In the lab, In2Ge2O7 (C2/m) shows a band gap of 4.43 eV.
Task: estimate the PBEsol result for thortveitite-type In2Ge2O7 [C2/m].
Answer: calculated direct band gap 1.986 eV

Task: estimate the HSE06@PBE result for GeBi2Sb2Te7 [P3m1] (+0.5% equibiaxial strain in (0001)) (remark: doubtful: the step to a band edge, which was taken from another method's bands, may not hold here).
Answer: calculated direct band gap 0.424 eV

Q: What does SCAN give for ilmenite-type MnSnO3 [R-3]?
A: The largest local magnetic moment (spin contribution) is 4.508 μ_B.

Q: What does rev-vdW-DF2 give for ordered HfS0.6Se1.4 [P3m1]?
A: The cell volume per atom is 24.1 A^3/atom.

Task: estimate the r2SCAN result for NbMoN2 [Imm2] (+3% equibiaxial strain in (001)).
Answer: cell length a 3.003 Å, b-axis length 11.76 Å, c-axis length 4.948 Å, ρ_calc 8.248 g cm⁻³, average nearest-neighbor distance 2.212 Å and min. Mo–1NN distance 2.209 Å

Task: estimate the PBE result for BeAl [P-6m2] (under 6 GPa pressure).
Answer: density of states within about 0.2 eV of the Fermi energy 0.389 states/eV per atom and Fermi-surface average of v_F 11.49 10⁵ m/s

Experiment gives MgB2 (P6/mmm) a formation enthalpy of -55.66 kJ/mol, or -0.1923 eV/atom (calorimetry).
Q: What does PET-OMAD-S (machine-learned potential) give for AlB2-type MgB2?
A: The enthalpy of formation is -0.14 eV per atom.

Q: What does HSE06 give for TiSi2O6 [C2] (-0.5% biaxial strain in the (100) plane)?
A: The calculated direct band gap is 6.088 eV.

Task: estimate the r2SCAN result for CuPt-ordered In0.5Ga0.5Sb [R3m] (-1.5% equibiaxial strain in (0001)).
Answer: cell volume per atom 31.3 A^3/atom

Q: What does PET-OMat-S (machine-learned potential) give for Zn6SSe2Te3 [P3m1] (remark: without LO-TO splitting)?
A: The ω_max(Γ) is 294 cm-1.

Q: What does PBE give for Ca2BiTaO6 [P4/mmm]?
A: The ρ_calc is 6.168 g cm⁻³, the average nearest-neighbor distance is 2.231 Å, the cell length a is 4.242 Å, the c-axis length is 8.469 Å and the average of the 12 shortest interatomic distances from the Ca site is 3.001 Å.

Task: estimate the SevenNet-0 (machine-learned potential) result for TiO2 [P6422] (-3% biaxial strain in the (0001) plane).
Answer: strain energy 6.000 meV/atom and ⟨σ_∥⟩ (tension positive) -1.643 GPa

Q: What does PBE0 give for SiSSe [P3m1]?
A: The calculated bandgap energy is 2.04 eV.

Task: estimate the r2SCAN result for InGaO3 [R3c] (uniaxial ε_[0001] = +4.5%, ε_⊥ = 0).
Answer: conduction-band effective mass 0.20 mₑ

Q: What does HSE06@PBE give for Cs5LiTe3 [P-62m] (at 2 GPa)?
A: The calculated direct band gap is 2.029 eV.

Task: estimate the revPBE result for LuYOsMg [F-43m] (+1.6% uniaxial strain along [110], other dimensions held).
Answer: density of states within about 0.2 eV of the Fermi energy 0.607 states/eV per atom and Fermi-surface average of v_F 4.486 10⁵ m/s

Q: What does PBE give for CoCu3Al8 [C2]?
A: The density of states within about 0.4 eV of the Fermi energy is 0.395 states/eV per atom.

Task: estimate the r2SCAN result for ThCdSe3 [Cmcm].
Answer: conduction-band effective mass 0.30 mₑ

Q: What does PBEsol give for Tl2ClI [Amm2] (-4.5% uniaxial strain along [100], other dimensions held)?
A: The minimum optical phonon frequency ω_min at the Γ point (imaginary modes negative) is 12.75 cm-1.

Q: What does GFN1-xTB (tight binding) give for ordered GaP0.25As0.75 [Amm2] (constrained to the In4PAs3 lattice)?
A: The Voigt–Reuss–Hill shear modulus is 23.51 GPa, the Hill Young's modulus E_H is 54.41 GPa, the Poisson's ratio ν_H in the Hill approximation is 0.157, the speed of sound (longitudinal, polycrystalline) is 3.796 km/s, the isotropic aggregate V_S is 2.421 km/s and the Debye temperature (elastic) is 261.9 K.

As measured, RbGeI3 (Pm-3m) has a volume of 43.07 Å³/atom (diffraction).
Q: What does PBEsol give for RbGeI3 [Pm-3m]?
A: The cell volume per atom is 39.2 A^3/atom.

Experimentally, unstrained Ni2In3 (δ', D5_13, P-3m1) has a = 4.39, c = 5.3 Å.
Task: estimate the PBE result for Ni2In3 [P-3m1] (+2% equibiaxial strain in (0001)).
Answer: cell length a 4.520 Å, c-axis length 5.303 Å, ρ_calc 8.172 g cm⁻³, average nearest-neighbor distance 2.641 Å, min. Ni–1NN distance 2.623 Å and d_max from Ni to its first coordination shell 3.000 Å

Q: What does Stillinger-Weber (force field) give for zinc-blende CdTe [F-43m] (+3.6% uniaxial strain along [001])?
A: The strain energy is 4.457 meV/atom and the uniaxial tensile stress (negative in compression) is 1.171 GPa.

Task: estimate the PBEsol result for NiMn [Amm2].
Answer: magnetic moment per atom 0.00 Bohr magnetons per atom